Calculated properties

- PbCO3 (R3m, #160): PBE atomic volume 14 Å3/atom [observed: PbCO3 (Pnma): volume = 13.50 Å³/atom (diffraction)]
- Si2N2O (Cmc2_1, #36), at p = 5 GPa: PBE+D3 atomic volume 11 Å3/atom [observed: Si2N2O (Cmc21) at ambient pressure: volume = 11.76 Å³/atom (diffraction)]
- Ga4PAs3 (R3m, #160), [0001] axis strained uniaxially by -3%: PW91 conduction-band effective mass 0.05 mₑ [observed: GaP0.25As0.75 (alloy, F-43m): electron mass = 0.15 m_e (5.7e+18 carriers per cm³, 300 K, n-type, reflectivity and Faraday rotation)]
- trigonal Te (P3_121, #152), [11-20] axis strained uniaxially by -0.75%: PBE+D3(BJ) E(ε) − E(0) 0.196 meV per atom, uniaxial stress (tension positive) -0.264 GPa
- SiO2 (Pna2_1, #33), [001] axis strained uniaxially by +1.5%: PBE longest center-to-vertex distance in the O coordination polyhedron 1.626 Å, average transverse strain -0.072 %
- T2-Al2MgC2 (P-3m1, #164), under biaxial strain of -0.8% in the (11-20) plane: PBEsol conduction-band effective mass 0.36 mₑ
- AlGa5As3Sb3 (P3m1, #156): MACE-MPA-0 (machine-learned potential) formation energy per atom -0.2 eV/atom
- hcp Tc (P63/mmc), +1.2% uniaxial strain along [1-100]: PBEsol average transverse strain -0.368 %